First-principles data

[PBE+D4] B2 MgAu in Pm-3m: mean atomic volume = 17.3 A^3/atom [measured: volume = 17.48 Å³/atom (diffraction)]
[GLLB-SC] Sn2TeS3 in C2 (remark: doubtful): reciprocal of the direction-averaged inverse hole effective mass = 0.751 m₀
[PBE] VPO3, isolated sheet, bilayer, one layer rotated by 180°, O directly above O (remark: doubtful: the cells may be in different spin or electronic states, so their differences needn't come from the stated change): net spin moment = 0.30 Bohr magnetons per atom
[RPBE+D3] SnTe2, sheet (remark: doubtful): density of states within about 0.2 eV of the Fermi energy = 0.463 states/eV per atom
[HSE06@PBE] InS, sheet: theoretical lowest direct band-gap energy E_dir = 2.755 eV
[LDA] TaWN in R3m, (1,1) superlattice: mean atomic volume = 12.3 A^3/atom
[PBE] α-FeSO4: lattice parameter a = 5.299 angstrom, b lattice parameter = 8.105 angstrom, c lattice constant = 6.717 angstrom, D_calc = 3.498 g/cm³, mean nearest-neighbour distance = 1.577 angstrom, mean interatomic distance between iron and its 6 nearest neighbouring atoms = 2.161 angstrom [measured: density = 3.65 g/cm³ (α, CrVO4 type, powder, X-ray density)]
[PBEsol] BaO2 in Cmcm: formation energy per atom = -1.90 eV atom⁻¹ [measured: BaO2 (I4/mmm): formation enthalpy = -629.09 kJ/mol (298 K)]
[PET-OMat-S (machine-learned potential)] RuSi2 in Fm-3m: mean atomic volume = 15.3 A^3/atom
[PET-OMat-S (machine-learned potential)] NbMoCSi in P3m1: K0 = 218 GPa
[PBEsol] CoNiCu in P3m1: mean atomic volume = 10.7 A^3/atom
[optB88-vdW] Cd2MnNiO4 in P3m1, (1,1) superlattice (remark: not the ground state): density of states within about 0.4 eV of the Fermi energy = 0.412 states/eV per atom, spin polarization near the Fermi level = -36.94 %, maximum site-projected spin moment = 4.267 Bohr magnetons
[PBE+D3(BJ)] InGaSe2, isolated sheet, 180°-twisted bilayer, Se-on-In stacking: theoretical lowest direct band-gap energy E_dir = 1.122 eV
[PBE+D3(BJ)] MgI2, isolated sheet, parallel-stacked bilayer, I on top of I: conduction band minimum below the vacuum level = 2.78 eV
[GFN1-xTB (tight binding)] WMoSe2S2 in P-6m2, 2 + 2 superlattice (remark: doubtful: it relaxed to a cell whose proportions differ from the given one's by over 8%): mean atomic volume = 18.2 A^3/atom
[LDA] CoNiB2 in Amm2: mean atomic volume = 7.5 A^3/atom
[r2SCAN] Ta2NbCrP4 in Pmm2, 1 + 1 superlattice: density of states within about 0.4 eV of the Fermi energy = 0.376 states/eV per atom
[PBE] cubic BaTiO3 in Pm-3m: lattice parameter a = 4.027 angstrom, D_calc = 5.930 g/cm³, mean nearest-neighbour distance = 2.180 angstrom, mean interatomic distance between barium and its 12 nearest neighbouring atoms = 2.848 angstrom [measured: a = 3.98 Å (perovskite (E2_1), indexed as cubic perovskite type), density = 6.017 g/cm³ (cubic, above 393 K)]
[PBE] Zn2SeS in P3m1, (2,2) superlattice: mean atomic volume = 21.9 A^3/atom
[PW91] CoNiCu2Al4 in P4/mmm, 1 + 1 superlattice (remark: doubtful: it includes the strain energy of another functional's geometry): formation energy per atom = -0.43 eV atom⁻¹
[PET-MAD-S 1.6 (machine-learned potential)] SnPbSSe in P3m1, (1,1) superlattice: mean atomic volume = 28.5 A^3/atom
[PBE+D3(BJ)] MnS2, sheet, two layers, parallel, S over Mn: lattice parameter a = 3.283 angstrom, mean nearest-neighbour distance = 2.320 angstrom, height difference Δz between the highest and lowest atoms = 8.394 angstrom, center-to-center interlayer distance = 5.715 angstrom
[PET-MAD-S 1.6 (machine-learned potential)] InGaSbBi in R3m, (1,1) superlattice: shear modulus (VRH average) = 21.49 GPa, VRH-averaged elastic modulus E = 54.50 GPa, stiffness matrix element C11 = 69.95 GPa, stiffness matrix element C12 = 24.68 GPa, stiffness matrix element C13 = 21.13 GPa, stiffness matrix element C33 = 78.99 GPa
[GFN1-xTB (tight binding)] SnPbSi2Ge4 in P3m1, (1,1) superlattice: K0 = 60 GPa
[PET-OMat-S+D3(BJ) (machine-learned potential)] Ga4AsPSb2 in P-4m2, (2,2) superlattice: formation energy per atom = -0.17 eV atom⁻¹
[r2SCAN] chalcopyrite AgGaSe2 in I-42d: D_calc = 5.600 g/cm³, mean nearest-neighbour distance = 2.480 angstrom, lattice parameter a = 6.015 angstrom, c lattice constant = 11.00 angstrom, mean interatomic distance between gallium and its 4 nearest neighbouring atoms = 2.422 angstrom [measured: density = 5.84 g/cm³ (chalcopyrite, X-ray), a = 5.985, c = 10.9 Å (chalcopyrite, 298 K)]
[HSE06] InGaS2, isolated sheet (remark: doubtful): conduction band minimum below the vacuum level = 3.81 eV
[PBEsol] Ga2AlBN2As2 in Pc, (2,2) superlattice: theoretical bandgap energy = 0.00 eV
[PET-OMAD-S+D3(BJ) (machine-learned potential)] RbNaLi2Se4 in P-6m2, (1,1) superlattice: ω_max(Γ) of the simulation cell = 252.6 1/cm
[PET-OMat-S (machine-learned potential)] HfTiZr2N4 in P2/m, 2 + 2 superlattice: mean atomic volume = 11.4 A^3/atom
[PBEsol] FeCoPt4Ni2 in Pmmm, 1 + 1 superlattice: net spin moment = 0.91 Bohr magnetons per atom
[LDA] A15 Nb3In: density of states within about 0.4 eV of the Fermi energy = 1.353 states/eV per atom